Simulation summary

[PBEsol] AgBiS₂ (silver bismuth sulfide) in P3m1, No. 156: theoretical smallest direct gap = 1.491 eV
[PBEsol] GeS in R3m, -1.5% biaxial strain in the (0001) plane: theoretical smallest direct gap = 0.302 eV [measured: unstrained GeS (Pnma): smallest direct gap = 1.7 eV (single crystal, 20 K, photoreflectance)]
[HSE06@PBE] Tl2ClI in P4/mmm: theoretical smallest direct gap = 2.285 eV
[LDA] ZnAl2O4 spinel in Fd-3m, -1.2% biaxial strain in the (001) plane: theoretical smallest direct gap = 4.269 eV
[r2SCAN] ordered Ga₀.₂Al₀.₈As₀.₈Sb₀.₂ in R3m, No. 160: theoretical smallest direct gap = 0.520 eV
[PBE] Na₂O (sodium oxide) in Pn3̄m, No. 224: theoretical smallest direct gap = 0.671 eV
[HSE06@PBE] MgCl₂ (magnesium chloride) in Fm3̄m, No. 225: theoretical smallest direct gap = 5.083 eV [measured: MgCl2 (R-3m): band gap = 9.2 eV]
[PBEsol] ordered Sn₀.₅Si₀.₅O₂ in Cmmm, No. 65: theoretical smallest direct gap = 2.071 eV
[HSE06@PBE] NaZnF₃ (sodium zinc fluoride) in Pnma, No. 62, (001) in-plane biaxial strain of -1.5%: theoretical smallest direct gap = 6.424 eV
[HSE06@PBE] ZnSiO₃ (zinc metasilicate) in Cm, No. 8: theoretical smallest direct gap = 2.741 eV
[LDA] ordered InSe₀.₇₅S₀.₂₅ in P3m1, No. 156: theoretical smallest direct gap = 0.348 eV
[GW (G0W0@PBE)] AgAsClIn in P3m1, No. 156: theoretical smallest direct gap = 0.868 eV
[PBE0@PBE] ZrSe₂ (zirconium diselenide), isolated sheet, ε = +2.4% along the shortest lattice translation, zero transverse strain: theoretical smallest direct gap = 2.669 eV
[PBE] W3MoO12 in P4mm, +1.5% biaxial strain in the (001) plane (remark: doubtful: the gap is so narrow that the bands may be crossed or inverted): theoretical smallest direct gap = 0.080 eV
[r2SCAN+D3(BJ)] Hf2TiSe6 in P-3m1, +0.8% biaxial strain in the (11-20) plane (remark: doubtful: the gap is so narrow that the bands may be crossed or inverted): theoretical smallest direct gap = 0.292 eV
[HSE06@PBE] CaPbZr2O6 in P4/mmm: theoretical smallest direct gap = 4.289 eV
[PBE0] wurtzite aluminum arsenide in P6₃mc, No. 186, (101̄0) in-plane biaxial strain of -3%: theoretical smallest direct gap = 2.811 eV [measured: unstrained AlAs (F-43m): smallest direct gap = 3.02 eV (300 K)]
[PBE] ordered Ga₀.₅Al₀.₅N in R3m, No. 160, same cell size and shape as InAlN₂: theoretical smallest direct gap = 1.369 eV
[PBE0] SnZnSSe in P-6m2: theoretical smallest direct gap = 2.262 eV
[LDA] rhombohedral rubidium germanium iodide, (101̄0) in-plane biaxial strain of +3%: theoretical smallest direct gap = 0.598 eV
[HSE06@PBE] ordered AlP₀.₅As₀.₅ in P3m1, No. 156, ε = -3% along [0001], all other strain components zero: theoretical smallest direct gap = 2.548 eV
[GLLB-SC] Al₂O₆ScY in R32, No. 155: theoretical smallest direct gap = 7.038 eV
[GW (G0W0@PBE)] C₃Si₂Ti in I4̄m2, No. 119, (001) in-plane biaxial strain of +1%: theoretical smallest direct gap = 1.340 eV
[LAK] ordered Ti₀.₅Zr₀.₅O₂ in R3̄m, No. 166: theoretical smallest direct gap = 2.298 eV [measured: Ti0.5Zr0.5O2 (alloy, Pbcn): band gap = 3.65 eV (diffuse reflectance at room temperature)]